DFT results

| crystal | symmetry | system | functional | average volume per atom [Å³ per atom] | experiment |
|---|---|---|---|---|---|
| OSr | No. 194 | P63/mmc starting geometry | rigid-ion Morse (force field) | 17.2 | OSr (Fm-3m): volume = 17.19 Å³/atom (298 K, diffraction) |
| KLaO6Ti2 | No. 38 | -1% strain applied along the [001] axis | DFT-PBE | 12.2 | - |
| W3MoS4Se4 | Cm | - | PBE+D3(BJ) | 18.6 | - |
| Ge7Si5 | No. 156 | -1.5% equibiaxial strain in (10-10) | GFN1-xTB (tight binding) | 22.9 | - |
| Hf2TiS6 | C2/m | -1% biaxial strain in the (001) plane | r2SCAN+D3(BJ) | 20.8 | - |
| MoS2Se2W | No. 156 | - | PBE+D3(BJ) | 18.5 | - |
| diamond (C) | - | under an applied pressure of 4 GPa | DFT-PBEsol | 5.6 | C (Fd-3m) at ambient pressure: volume = 5.67 Å³/atom (diffraction) |
| Cd2SSe | R-3m | - | DFT-PBE | 22.0 | - |
| Cd2HgS4Zn | No. 156 | +1.6% equibiaxial strain in (0001) | PBE+D3(BJ) | 24.6 | - |
| BrCl5Rb6 | No. 65 | - | DFT-PBEsol | 30.0 | - |
| MgO2Sn | No. 99 | - | rev-vdW-DF2 | 17.6 | - |
| 2H-SZn | - | +0.5% strain applied along the [0001] axis | DFT-PBEsol | 19.2 | unstrained SZn (P63mc): volume = 19.81 Å³/atom (diffraction) |
| CoNiSi4 | No. 12 | - | DFT (LDA) | 12.3 | - |
| rhombohedral CsF3Pb | - | - | LAK | 22.2 | volume = 21.84 Å³/atom (diffraction) |
| Si4TiW2Zr | No. 25 | under an applied pressure of 4 GPa | PET-OMat-S (machine-learned potential) | 15.4 | - |
| pyrochlore Bi2O7Ru2 | - | +1% equibiaxial strain in (001) | PET-OMat-S+D3(BJ) (machine-learned potential) | 12.6 | - |